First-principles data

magnesium metatitanate (P4mm) was studied in MACE-MPA-0+D3(BJ) (machine-learned potential) (remark: without LO-TO splitting), where its highest-frequency Γ mode without LO–TO splitting equals 838 1/cm. In the lab, MgTiO3 (R-3) shows a highest zone-centre phonon of 714 cm⁻¹ (powder, 293 K, Raman spectroscopy).